Calculated properties

When trigonal Mg2Hg2SSe3 (P3m1) is calculated with PET-MAD-S 1.6 (machine-learned potential), the elastic constant C44 is 14.42 GPa, the Poisson's ratio from the Hill-averaged bulk and shear moduli is 0.348, the longitudinal sound velocity v_l (polycrystalline) is 3.573 km s⁻¹, the transverse sound velocity v_t of the polycrystalline aggregate is 1.724 km s⁻¹ and the Θ_D (elastic) is 192.0 K. We ran r²SCAN on orthorhombic IrCoNi2Al4 (Amm2) (remark: doubtful: it includes the strain energy of another functional's geometry) and found that its formation energy per atom is -0.75 eV atom⁻¹. When orthorhombic HfCuPb (Pnma) (+1% biaxial strain in the (100) plane) is calculated with r²SCAN, the electronic density of states near the Fermi level (within about 0.4 eV) is 0.493 states/eV per atom, the strain energy is 1.633 meV per atom and the half-trace of the in-plane stress tensor (compression negative) is 1.427 GPa. When monoclinic Na2ScBiSe2S2 (P2/m) (+1% biaxial strain in the (001) plane) is calculated with vdW-DF-cx (remark: doubtful), the average electron effective mass is 0.78 m_0. Measurements on unstrained TiTe2 (P-3m1) find a volume of 26.76 Å³/atom (diffraction). When CdI2-type titanium ditelluride (-2% biaxial strain in the (11-20) plane) is calculated with rVV10, the atomic volume is 27.3 Å³ per atom. When unstrained As2S3 (phase not stated) is measured, the smallest direct gap is 2.9 eV (single crystal, 10 K, strong direct-transition edge, optical absorption). When orpiment (arsenic(III) sulfide) (+2% biaxial strain in the (010) plane) is calculated with HSE06+D3(BJ), the computed smallest direct gap is 3.053 eV. As measured, CoPt (P4/mmm) has a net moment of 1.2 μB/atom. We ran HSE03 on L10 CoPt (P4/mmm) (remark: doubtful: the run may have ended in a false, metastable or unconverged electronic or spin state) and found that its net magnetization is 1.29 μB per atom. When La2ScAlO6 (R-3) is calculated with TASK, the computed band-gap energy is 5.56 eV. When tetragonal Sc3Cu4 (I4/mmm) is calculated with r²SCAN, the unit-cell edge length a is 3.292 Å, the c-axis length is 21.02 Å, the crystallographic density D_x is 5.673 g cm⁻³, the average nearest-neighbour interatomic distance is 2.670 Å, the minimum first-shell coordination distance d_min of Sc is 2.694 Å and the longest Sc bond length in the first coordination shell is 2.750 Å. We ran AM05 on tetragonal V2B (I4/mcm) (at 20 GPa) and found that its electronic density of states near the Fermi level (within about 0.2 eV) is 0.572 states/eV per atom. We ran OFR2 on cubic BaTaO3 (Pm-3m) (on the lattice of BaPuO3) and found that its computed band-gap energy is 0.00 eV. When Ti2Nb2IrCu (P4/mmm) is calculated with PET-MAD-S 1.6 (machine-learned potential), the atomic volume is 15.9 Å³ per atom. We ran r²SCAN on orthorhombic CrRuP (Pnma) (at 7.5 GPa) (remark: doubtful: the gap is so narrow that the bands may be crossed or inverted) and found that its computed smallest direct gap is 0.279 eV. When ZnTi2Te4 (C2/m) is calculated with PET-OMat-S (machine-learned potential), the arithmetic mean of the Voigt and Reuss shear moduli is 22.25 GPa, the aggregate Young's modulus Y (VRH) is 57.11 GPa, the Poisson's ratio from the Hill-averaged bulk and shear moduli is 0.283, the longitudinal sound velocity v_l (polycrystalline) is 3.409 km s⁻¹, the transverse sound velocity v_t of the polycrystalline aggregate is 1.875 km s⁻¹ and the Θ_D (elastic) is 212.3 K. As measured, HfGeSe (P4/nmm) has a = 3.69, c = 8.2 Å (diffraction) and a density of 9.8 g/cm³ (tetragonal, X-ray density from lattice parameters). We ran r²SCAN on tetragonal HfGeSe (P4/nmm) and found that its unit-cell edge length a is 3.702 Å, its c-axis length is 8.195 Å, its crystallographic density D_x is 9.759 g cm⁻³ and its average nearest-neighbour interatomic distance is 2.734 Å. When monoclinic PbGaF5 (C2/c) is calculated with r²SCAN, the computed band-gap energy is 4.98 eV.